Simulation summary

GGA-PBEsol predicts that NiWAs2 in P63/mmc (on the lattice of NiWP2) has an average DOS within approximately ±0.2 eV of the Fermi level of 0.245 states/eV per atom, a modulus of rigidity (Hill average) of 128.3 GPa, a Young's modulus (Voigt–Reuss–Hill average) of 339.3 GPa, a C11 of 412.6 GPa, a C12 of 251.9 GPa and a C13 of 265.0 GPa. HSE gives TiHf2VO8 in C222 (+2% biaxial strain in (100), no Poisson relaxation) a magnetic moment per atom of 0.1 μB per atom. HSE predicts that TiV2NbO8 in C222 has a magnetic moment per atom of 0.2 μB per atom. r²SCAN+D3(BJ) predicts that LuHI2 in P63/mmc has an average electron effective mass of 0.63 mₑ. SevenNet-l3i5+D3(BJ) (machine-learned potential) predicts that Se2I in C2/m has an E_form of -0.1 eV per atom. r²SCAN gives Ca5In4Al in P4/mmm a mean atomic volume of 28 Å³/atom. r²SCAN+rVV10 gives V6WPd in Fmmm an average DOS within approximately ±0.4 eV of the Fermi level of 0.869 states/eV per atom. GGA-PBEsol gives In2Sc3GaN6 in Pm an E_form of -1.0 eV per atom. In the lab, unstrained Bi2Se2Te (R-3m) shows a volume of 29.43 Å³/atom (diffraction). HSE06+D3 predicts that Bi2Se2Te in R3m ((0001) biaxial strain, ε = +3%) has a mean atomic volume of 32 Å³/atom. rev-vdW-DF2 gives ordered WS0.5Se1.5 in Cm a mean atomic volume of 20 Å³/atom. r²SCAN gives Ti2W5 in C2/m an avg. 1NN shell distance (W site) of 2.899 angstrom. PET-OMat-S (machine-learned potential) predicts that Ni5AlAs in P4/mmm has a minimum optical phonon frequency ω_min at the Γ point (imaginary modes negative) of 151.9 cm^-1. MACE-MPA-0 (machine-learned potential) gives Mo4CoPt2Ni in Amm2 (remark: without LO-TO splitting) a maximum zone-center phonon frequency (no LO-TO splitting) of 181 cm^-1. PET-OMat-S (machine-learned potential) gives Pt4Zr4CN in C2/m a mean atomic volume of 18 Å³/atom. LDA gives LiAgAl2Sn2Se8 in Imm2 (remark: doubtful: it includes the strain energy of another functional's geometry) an E_form of -0.6 eV per atom. PBEsol+DMFT predicts that L21 MnCo2Sn (+3% strain along the [110] axis, no transverse cell relaxation) has a largest screened d-shell local moment in the paramagnetic phase of 3.553 Bohr magnetons and a maximum instantaneous local moment of a d shell of 3.703 Bohr magnetons. As measured, U2N2Te (I4/mmm) has a volume of 19.73 Å³/atom (diffraction). r²SCAN gives U2N2Te in P-3m1 a mean atomic volume of 20 Å³/atom. OFR2 predicts that NbMoC2 in P-6 (remark: doubtful: the average over energy may be far from the value at the Fermi level itself, and can even change the other way) has an average DOS within approximately ±0.4 eV of the Fermi level of 0.579 states/eV per atom. MACE-MPA-0 (machine-learned potential) gives Ni2Co3Ru5 in Amm2 (Amm2 order with 50% unlike pairs) a total energy with respect to the Amm2 configuration with 60% unlike-atom pairs of 13.06 meV/atom. GGA-PBEsol predicts that Hf2FeN in P63/mmc has a mean atomic volume of 14 Å³/atom. HSE predicts that CaSiSeO6 in P312 has an E_form of -2.0 eV per atom. mBEEF gives LiScPdGe in P4/nmm (remark: doubtful) an average DOS within approximately ±0.4 eV of the Fermi level of 0.409 states/eV per atom. PET-OMat-S (machine-learned potential) gives CoNi3 in P4/nmm (remark: without LO-TO splitting) a maximum zone-center phonon frequency (no LO-TO splitting) of 286 cm^-1. DD-PBE0 predicts that AlBN2 in P3m1 has a computed Eg (direct) of 6.810 eV.